Task: estimate the rVV10 result for C$_8$H$_9$NSe [P$\bar{1}$] ((001)-plane biaxial strain: +1.5%, cell clamped out of plane).
Answer: mean electron effective mass 1.46 electron masses

Task: estimate the AM05 result for Cr1 N1 Ti1 [P4/nmm].
Answer: density of states within about 0.2 eV of the Fermi level 0.585 states/eV per atom

Q: What does AFQMC give for C1 O2 [P4$_2$/mnm] (initial structure: P41212)?
A: The cohesive energy is 5.695 eV/atom.

Q: What does HSE give for BaSr2CaMg4Co4Cd8 [I4/mmm]?
A: The formation energy is 0.15 eV per atom.

Q: What does HSE06+D3 give for C$_2$H$_2$N$_2$O [Pnma] (at 2 GPa)?
A: The calculated smallest direct gap is 5.323 eV.

Task: estimate the PET-OMAD-S (machine-learned potential) result for Zr4Pt4SiGe3 [Pm].
Answer: lowest optical phonon at the zone centre (negative if imaginary) 72.87 cm⁻¹

Q: What does GGA-PBEsol give for Co1 Mn3 [I4/mmm]?
A: The formation energy is -0.02 eV per atom.

Q: What does TPSSh give for Cd1 Se5 Zn4 [I$\bar{4}$m2]?
A: The calculated smallest direct gap is 1.865 eV.
In experiments on Cd0.2Zn0.8Se (alloy, zincblende, F-43m), the band gap is 2.37 eV (film, 300 K, spectroscopic ellipsometry).